Simulation summary

PBEsol ΔSCF on HSE06 geometries predicts that a Zr atom (bonded to 6 O at 2.03 to 2.22 Å; 3.3 Å from the defect's centre; 3.7 Å into the amorphous ZrO2 from the interface) at an O vacancy (charge -2; 4.2 Å into the amorphous ZrO2 from the interface) in a stack of a-ZrO2-coated a-Al2O3 (remark: atoms' shifts narrowly missed their lab check; one small model of the interface) has a ΔBE (Zr 3d, same atom, with defect minus without) of -1.56 eV, an initial-state Zr 3d binding energy shift relative to the same atom in the defect-free structure of -0.75 eV and a final-state contribution to the Zr 3d core-level shift relative to the same atom without the defect of -0.81 eV.

rev-vdW-DF2 gives solid Ga2(NEt2)2(tBu)2Cl2 (molecular crystal, space group P-1, 1 formula unit per primitive cell) (remark: this method missed its lab check on differences between like compounds; melting and decomposition are ignored; this method overstates metal-organics' vapor pressures, on average over tenfold; a very soft mode may overstate the entropy and pressure; this functional's sublimation energies depend on the pseudopotentials) a decadic logarithm of the saturation pressure p_sat in Pa at 150 °C of 0.5.

HSE gives Se incorporated on the O sublattice (SeO) in zincite (ZnO) (μ_tot(q = +1) = 1 μB, μ_tot(q = 0) = 0 μB) (remark: such energies were too low in their lab check) an Eem for electron capture at q = +1 (vertical, if radiative) of 1.62 eV and a Franck-Condon photoionization energy for hole release from charge +1 of 0.92 eV.

LAK on r²SCAN geometries gives a Ga atom (bonded to 5 O; 1.98 Å from the defect) at an O vacancy (charge +2; the missing O was bonded to 2 In and 1 Ga; nearest metals Ga at 2.0 Å, In at 2.2 Å, In at 2.6 Å, In at 3.0 Å and Ga at 3.4 Å) in non-crystalline In-Ga oxide of metal composition In:Ga = 2:1 (remark: such values missed their lab check; a learned potential made the glass) a gallium-71 quadrupolar coupling C_Q of -21.7 MHz.

TASK on r²SCAN+rVV10 geometries predicts that the W(110)/w-Al0.67Sc0.33N(0001)/W(110) capacitor in short circuit (8 cation planes thick, ordered alloy with zigzag chains of the rarer cation, bcc W strained to fit the film, abrupt single-domain model, with 2/3 N added for each outermost cation at its top interface, polarized away from the top interface) (remark: not checked against measurements; an electrode reconstructed) has an out-of-plane electric field in the film (negative when opposite to the polarization) of -3.2 MV/cm.

r²SCAN predicts that dissolved Sb in Os in P6_3/mmc, No. 194 (remark: this method missed its lab check on differences between solutes) has an equilibrium activation enthalpy of vacancy-assisted diffusion, with its most stable site as the zero of energy of 5.78 eV.

r²SCAN gives In on Hf's site in HfO2 in Pca21 (net spin 2 μB at charge +1 and 1 μB at charge 0) (remark: the same atoms are lower as another defect; one charge would lose its carrier to a band; such values missed their lab check) an accepting-mode phonon energy ħΩ for charge state +1, along the +1/0 configuration coordinate of 21 meV, a Franck–Condon relaxation energy in charge state 0 after a vertical transition from charge state +1 of 0.79 eV, a Huang–Rhys factor for lattice relaxation after the charge-state change +1 → 0, evaluated in charge state 0 of 21, an accepting-mode phonon energy ħΩ for charge state 0, along the +1/0 configuration coordinate of 29 meV and a spectral width of the emission at T = 0 K (e⁻ capture, initial q = +1) of 0.41 eV.

ωB97M-V//ωB97X-D3(BJ) gives gaseous PH2(NiPr2) (name: (diisopropylamino)phosphine) (remark: the ion is at best metastable) a cation relaxation energy (E_relaxed − E_neutral geometry) of -0.68 eV.

PBEsol on r²SCAN geometries predicts that Ge on Mo's site in MoN in Pnma (remark: not checked against measurements; the perfect host can distort, which makes this less sure) has a defect formation energy of dissolved Ge, chemical potentials fixed by bulk Ge and bulk Mo of 3.40 eV.

RPBE//r²SCAN+rVV10 predicts that the ligand transfer F* + SiCl3(CH3) → Cl* + SiFCl2(CH3), which hands Cl to a top Si atom (originally bonded to 3 O and 1 F) on non-crystalline SiO2 with 4.1 F atoms per square nanometre (1.45 nm² supercell) (remark: not checked against measurements; one patch of a glass that a learned potential made; the surface is metastable, as it has a lower form) has a reactant adsorption energy before reaction (negative means binding) of 0.35 eV, a net reaction energy including product desorption, relative to the separated reactants of 0.08 eV, a reaction energy before product desorption, relative to the separated reactants of 1.64 eV and an energy of the desorbed gaseous product relative to its adsorbed state of -1.57 eV.

HSE06-D3(BJ)//r²SCAN+rVV10 gives the ligand transfer O* + NbCl5 → O-NbCl4* + Cl*, which hands Cl to a top Mg atom (originally bonded to 5 O) on clean MgO(100) surface (1.41 nm² supercell) (remark: not checked against measurements; a higher saddle may lie on the way; the ligand ends on another atom; the saddle may be that of another motion) an activation barrier relative to the adsorbed state of 1.43 eV, a transition-state energy relative to the separated reactants of -1.75 eV and a transition-state energy relative to the final state, ETS − EFS of 0.21 eV.

r²SCAN-D4/SMD//B3LYP-D4 gives H3PO4-assisted hydrolysis of the Si-O bond of Si(CH2OH)(OH)2-OSiH3 in water (cluster model of a low-k film or silane monolayer) (associative attack at 1 molar etchant, with 3 more water molecules included explicitly) (remark: this method missed its lab check) a complexation free energy at 25 °C (reactant complex minus separated reactants) of -5.0 kJ/mol, a free energy of the adduct intermediate relative to the isolated reactants at 25 °C of 54.4 kJ/mol, a ΔG(TS2, Si–O cleavage + H transfer) vs. separated reactants at 25 °C of 59.4 kJ/mol and a Gibbs free energy of the product complex relative to the separated reactants at 25 °C of 12.0 kJ/mol.

r²SCAN+rVV10 predicts that the reaction Si2H6(g) → SiH3* + SiH3* (dissociative adsorption; SiH3 goes to the In atom and SiH3 to the As atom) at a threefold atom at the trench's edge and the dimer atom that it bears (bare In and bare As) on clean InAs(001)(2×4)-β2 (2.96 nm² supercell) has a d(Si–In) at the TS (bond formed) of 3.18 Å, a d(Si–As) at the TS (bond formed) of 2.46 Å, a TS bond length of the Si–Si bond that is cleaved of 2.66 Å and a lower bound on the size of the imaginary frequency along the reaction coordinate at the TS of 110 cm^-1.

In experiments on ZrN (Fm-3m) at ambient pressure, a = 4.575 Å. RPBE gives ZrN in Fm-3m, No. 225 (at a constant hydrostatic pressure of 4 GPa) an a of 4.594 Å.

HSE06 on r²SCAN geometries predicts that an In atom (bonded to 5 O; 3.54 Å from the defect) at interstitial H (charge +1; as a hydroxyl; nearest metals Ga at 2.4 Å, Ga at 2.5 Å, Ga at 2.5 Å, Ga at 2.6 Å and In at 3.2 Å) in non-crystalline In-Ga oxide of metal composition In:Ga = 1:1 (remark: such values missed their lab check, which had only other elements; a learned potential made the glass) has a quadrupole coupling constant C_Q of ¹¹⁵In of 247 MHz.

rev-vdW-DF2 gives CCCHCHCO adsorbed on Ir(100) a nearest surface Ir distance from adsorbate C of 2.00 Å, a longest C-C bond length in the adsorbate of 1.51 Å, a length of the C–H bond in the adsorbed state of 1.10 Å and a length of the C–O bond in the adsorbed state of 1.20 Å.